DFT results

PET-MAD-S 1.6 (machine-learned potential) gives GST-124 (R3̄m, #166) a mean atomic volume of 29.9 A^3/atom.

DFT-PBE predicts that Cs2 Se3 (Cmc2₁, #36) has a mean atomic volume of 40.8 A^3/atom. Experiment gives it a volume of 37.86 Å³/atom (diffraction).

rev-vdW-DF2 predicts that graphite (carbon) (P6₃/mmc, #194) has a mean atomic volume of 8.7 A^3/atom. Measurements on it find a volume of 8.82 Å³/atom (diffraction).

DFT-PBE gives heazlewoodite (nickel subsulphide) a mean atomic volume of 13.5 A^3/atom. In the lab, it shows a volume of 13.60 Å³/atom (diffraction).